LaTiB$_{2}$O$_{6}$ in R$\bar{3}$, rhombohedral by r2SCAN => heat of formation -3.09 eV per atom
Co$_{2}$Fe$_{4}$Mn in R$\bar{3}$m, rhombohedral by r2SCAN => heat of formation -0.11 eV per atom
zircon-type lutetium(III) phosphate in I4$_{1}$/amd, tetragonal by HSE06 => heat of formation -3.14 eV per atom; vs experimental value: formation enthalpy = -1956 kJ/mol, or -3.378 eV/atom (powder, 298.15 K, oxide-melt solution calorimetry)
AlSiO$_{6}$P in P1, triclinic by r2SCAN => heat of formation -2.86 eV per atom